Computed values

DD-r2SCANH with spin-orbit coupling gives KAlICl3 (Pna21) a computed band gap Eg of 7.54 eV. r2SCAN+rVV10 predicts that Cs4Bi2MnCl12 (R-3m) has a computed band gap Eg of 3.00 eV. hybrid DFT (HSE06) gives Hf(SeO3)2 (P-3) a computed band gap Eg of 5.20 eV. hybrid DFT (HSE06) predicts that tetragonal CrSrO₂ (P4/mmm) has a computed band gap Eg of 1.94 eV. DD-r2SCANH predicts that alpha-magnesium sesquicarbide has a computed band gap Eg of 3.02 eV. DFT (r2SCAN) gives cubic HfScLaBaO₆ (F4̄3m) a computed band gap Eg of 3.37 eV. DFT (PBE) predicts that cubic Rh₃Te₄ (Fd3̄m) has a computed band gap Eg of 0.00 eV. When Rh3Te4 (Cr3S4 type, C2/m) is measured, the band gap is 0 eV (metallic, no gap). hybrid DFT (HSE06) predicts that orthorhombic beryllium silicate (Be₂SiO₄) (Cmmm) has a computed band gap Eg of 9.46 eV. Measurements on Be2SiO4 (R-3) find a band gap of 8.5 eV (single crystal, 300 K, estimate from VUV reflection and luminescence excitation spectra). DD-r2SCANH with spin-orbit coupling gives tetragonal HgCuPS₄ (I4̄) a computed band gap Eg of 1.93 eV. DFT (r2SCAN) predicts that ZnGeTeO6 (P312) has a computed band gap Eg of 2.70 eV. hybrid DFT (HSE06) predicts that orthorhombic VNbTl₂O₆ (Imm2) has a computed band gap Eg of 0.88 eV. DFT (r2SCAN) gives orthorhombic BiPdSr (Pnma) a computed band gap Eg of 0.00 eV. DD-r2SCANH with spin-orbit coupling predicts that hexagonal ZnHgCs₂F₆ (P6̄m2) has a computed band gap Eg of 6.90 eV. DFT (r2SCAN) gives Co2CuAl3 (P-3m1) a computed band gap Eg of 0.00 eV. hybrid DFT (HSE06) predicts that tetragonal SnPb₄Te₅ (I4/mmm) has a computed band gap Eg of 0.84 eV. In experiments on Pb0.8Sn0.2Te (alloy, Fm-3m), the band gap is 0.21 eV (300 K, p-type, near-surface region, from extrapolation of capacitance curve, electrolyte capacitance-voltage). DFT (r2SCAN) gives KFe(CO3)2 (R-3) a computed band gap Eg of 1.80 eV.